[PBEsol] T1-phase sodium metaniobate in Cmcm, biaxially strained by -3% in the (001) plane: volume = 11 Å³/atom; vs experiment: unstrained NaNbO3 (Pbcm): volume 11.88 Å³/atom (diffraction)
[PBEsol] GeSi2 in I-4m2, biaxially strained by -1% in the (001) plane: volume = 21 Å³/atom
[PET-OMAD-S (machine-learned potential)] ordered W0.875Mo0.125 in C2/m, biaxially strained by +1% in the (001) plane: volume = 16 Å³/atom
[PET-OMat-S (machine-learned potential)] Ti3C2 in R3m, biaxially strained by +2% in the (0001) plane: volume = 13 Å³/atom
[PBE] zirconium(IV) silicate in P-421m: volume = 10 Å³/atom; vs experiment: ZrSiO4 (I41/amd): volume 10.95 Å³/atom (diffraction)
[PBE+D3] In6S2Se3Te4 in Cm: volume = 30 Å³/atom
[PBE] D022 TaAl3 in I4/mmm: volume = 16 Å³/atom; vs experiment: volume 15.75 Å³/atom (293 K, diffraction)
[PBEsol] TiGeO4 in Pmn21: volume = 10 Å³/atom
[PBEsol] Na2CdSnO4 in I-4m2, at 3 GPa: volume = 12 Å³/atom
[r2SCAN] simple cubic elemental tin: volume = 29 Å³/atom; vs experiment: Sn (I41/amd): volume 27.05 Å³/atom (diffraction)
[r2SCAN+D3(BJ)] LiCl in P63mc: volume = 20 Å³/atom; vs experiment: LiCl (Fm-3m): volume 17.00 Å³/atom (diffraction)
[PET-OMAD-S (machine-learned potential)] Sn2CSi in R3m, biaxially strained by -1% in the (0001) plane: volume = 21 Å³/atom
[PBE] ordered Sc0.5In0.5N in P3m1, biaxially strained by +3.6% in the (0001) plane: volume = 16 Å³/atom
[PBEsol] ordered PbS0.5Te0.5 in C2: volume = 30 Å³/atom
[PBE+D3(BJ)] AuAlSSe in Pmm2: volume = 21 Å³/atom
[MACE-MPA-0 (machine-learned potential)] BaTiO3 in Pm: volume = 13 Å³/atom; vs experiment: BaTiO3 (R3m): volume 12.83 Å³/atom (diffraction)